Simulation summary

Cd₂GeO₆Zn₃ (space group R3, rhombohedral); PET-OMat-S (machine-learned potential); Voigt–Reuss–Hill shear modulus: 21.06 GPa; VRH Young's modulus: 58.77 GPa; single-crystal elastic constant C11: 144.8 GPa; single-crystal elastic constant C12: 81.89 GPa; single-crystal elastic constant C13: 66.31 GPa; single-crystal elastic constant C33: 126.8 GPa
Cu₃S₂Te₂V (space group Cmm2, orthorhombic); DSH; calculated bandgap: 1.40 eV
Ag₃O₄P (space group I4̄2m, tetragonal); r²SCAN; formation enthalpy: -1.20 eV per atom [expt.: Ag3O4P (P-43n): formation enthalpy = -1005 kJ/mol, or -1.302 eV/atom (298 K)]
Cu₅Si (space group P6̄2m, hexagonal), uniaxially strained by -2% along [112̄0]; r²SCAN; cell volume per atom: 11.5 Å³/atom
CaGa₂Si₂ (space group P3̄m1, trigonal); HSEsol+SOC; cell volume per atom: 20.5 Å³/atom
BaCaMg (space group I4mm, tetragonal), +2% biaxial strain parallel to (110); r²SCAN; lattice parameter a: 4.208 angstrom; c-axis length: 14.79 angstrom; calculated density: 2.559 g/cm^3; average nearest-neighbor distance: 3.548 angstrom; minimum first-shell distance around Ba: 3.786 angstrom; largest Ba–ligand distance in the first coordination shell: 4.415 angstrom
Al₆CuIr (space group P4/mmm, tetragonal); PET-MAD-S 1.6 (machine-learned potential); bulk modulus: 127 GPa
Cd₂Hg₃Te₅ (space group R3m, rhombohedral); PET-MAD-S 1.6+D3(BJ) (machine-learned potential) (remark: without LO-TO splitting); highest optical phonon frequency at Γ: 156 cm⁻¹
Cu₂PdTi (space group P4/mmm, tetragonal); r²SCAN+rVV10 (remark: doubtful: the cell and its end members may not have kept one structure); enthalpy of mixing ΔH_mix from the Pm3̄m end members TiPd₃ and TiCu₃: 8.282 meV atom⁻¹
IrNi₃Ru₅ (space group P31m, trigonal); r²SCAN+rVV10; cell volume per atom: 12.7 Å³/atom
LiRbK2OI2 (space group I4mm); PBEsol (remark: doubtful); hole effective mass (harmonic mean over directions): 1.577 mₑ
BMg₃N₃ (space group P4/mmm, tetragonal); r²SCAN (remark: doubtful); mean clamped-ion dielectric constant: 4.652; polarization-averaged long-wavelength refractive index: 2.157
CuInTi (space group P6₃/mmc, hexagonal); vdW-DF-C09; formation enthalpy: -0.10 eV per atom
CdMg3Te4 (space group Pmm2); HSE06; calculated minimum direct energy gap: 2.719 eV; hole effective mass (harmonic mean over directions): 0.386 mₑ; Voigt–Reuss–Hill shear modulus: 13.77 GPa; VRH Young's modulus: 36.81 GPa; Poisson's ratio (Voigt–Reuss–Hill average): 0.337; aggregate compressional wave velocity VP: 3.637 km/s [expt.: CdMg3Te4 (alloy, F-43m): band gap = 2.8 eV (film)]
Fe2B (space group C2/m); HSE06; cell volume per atom: 9.7 Å³/atom [expt.: Fe2B (I4/mcm): volume = 9.24 Å³/atom (diffraction)]
Cu₂GaSr₂ (space group Immm, orthorhombic); PET-OMAD-S (machine-learned potential); cell volume per atom: 23.4 Å³/atom